First-principles data

According to PET-OMat-S (machine-learned potential), SbP [C2/m] has a mean atomic volume of 28.5 Å3/atom.
At the DFT-HSE06 level, Ba3SrZn3Br14 [P31m, no. 157] shows a theoretical energy gap of 4.08 eV.
At the DFT-r2SCAN level, Mg2Pb5S5Se2 [R3m] shows an average electron effective mass of 0.32 m_0.
According to HSE12s, ordered Mg3PdAl0.5Ga0.5 [Pmm2, no. 25] (uniaxially strained by +0.5% along [010]) (remark: doubtful) has an energy relative to the unstrained structure of 0.079 meV atom⁻¹.
At the DFT-PBEsol level, Gd2Pd6In [P-3m1, no. 164] (uniaxially strained by +1.5% along [0001]) shows a mean transverse normal strain of -0.493 %.
According to optB88-vdW, Na2AlH5 [P4/mmm, no. 123] has a harmonic mean of the directional hole effective masses of 1.034 m_0.
According to DFT-PBEsol, CeCoNiSb2 [P4/nmm, no. 129] (remark: doubtful) has an electronic density of states near the Fermi level (within about 0.2 eV) of 1.621 states/eV per atom.
At the HISS level, MoAu5 [P2/m] (-0.8% biaxial strain in the (001) plane) shows a net magnetization of 0.00 μB/atom.
At the TM level, VNi2Si2 [I4/mmm, no. 139] shows a net magnetization of 0.21 μB/atom.
At the MACE-MPA-0 (machine-learned potential) level, δ-hafnium nitride shows a Voigt–Reuss–Hill shear modulus of 128.6 GPa, a VRH Young's modulus of 335.1 GPa, a second-order elastic constant C11 of 505.8 GPa, a second-order elastic constant C12 of 172.2 GPa, a second-order elastic constant C44 of 108.0 GPa and a ν_VRH of 0.303. Experimentally, it has a shear modulus of 202 GPa (cubic), a Young's modulus of 411 GPa (rock salt), a C11 of 679 GPa (295 K, neutron scattering), a C12 of 119 GPa (295 K, neutron scattering), a C44 of 150 GPa (rock salt) and a Poisson's ratio of 0.25 (cubic).
At the DFT (LDA) level, C10H8N2S [P-1] (at 3 GPa) shows a mean atomic volume of 8.2 Å3/atom. Measurements on C10H8N2S (P-1) at ambient pressure find a volume of 10.49 Å³/atom (120 K, diffraction).
According to DFT-r2SCAN, Nb2MoRu [Fm-3m, no. 225] has a mean atomic volume of 16.2 Å3/atom.
According to DFT (LDA), TiMoTaC3 [P3m1, no. 156] (pressure: 16 GPa) has an electronic density of states near the Fermi level (within about 0.2 eV) of 0.379 states/eV per atom.
According to DFT-r2SCAN, CaPtPdGe2 [I-4m2] has an electronic density of states near the Fermi level (within about 0.2 eV) of 0.482 states/eV per atom, a Voigt–Reuss–Hill shear modulus of 26.02 GPa, a VRH Young's modulus of 71.89 GPa, a second-order elastic constant C11 of 156.7 GPa, a second-order elastic constant C12 of 51.96 GPa and a second-order elastic constant C13 of 84.94 GPa.
At the HSE06+D3(BJ) level, C3H3FN2O3 [P21/m] (remark: doubtful: it includes the strain energy of another functional's geometry) shows a ΔHf of -0.24 eV atom⁻¹.
According to DFT-HSE06, wurtzite magnesium sulfide has a ΔHf of -1.56 eV atom⁻¹. In experiments on MgS (Fm-3m), the formation enthalpy is -1.79 eV/atom (298 K, thermochemical tables).
According to DFT-r2SCAN, SrCuH4 [I4/mcm, no. 140] has a ΔHf of -0.10 eV atom⁻¹.
At the PBEsol+DMFT level, MnFe4Co4Ni [P4mm, no. 99] (uniaxially strained by -3% along [110]) shows a largest paramagnetic-state d-shell local moment at long times of 1.719 Bohr magnetons, a highest instantaneous on-site magnetic moment of the d electrons of 2.343 Bohr magnetons and a quasiparticle mass renormalisation of 2.821.
According to HSE06+D3(BJ), ordered GaTeCl0.5Br0.5 [P-1, no. 2] (P-1 ordering, 100% unlike pairs) has a theoretical energy gap of 1.89 eV.
At the sX-LDA level, RbHg2ScTe4 [I222, no. 23] ([010], [100] shear strain component = +1.5%) shows an average electron effective mass of 0.45 m_0.
According to DFT-PBEsol, Mg2Zn5O7 [Imm2, no. 44] (Imm2 ordering, 43% unlike pairs) has a ΔHf of -1.83 eV atom⁻¹.
According to DD-RSH-CAM, Mg2PbCl6 [P-31m] has a theoretical energy gap of 6.45 eV.
At the MACE-MPA-0 (machine-learned potential) level, CoNiGe2Si2 [R3m] (at 2.5 GPa) shows a mean atomic volume of 14.1 Å3/atom.
According to HISS+SOC, carbon tetrabromide [I-42m, no. 121] has an average electron effective mass of 1.30 m_0.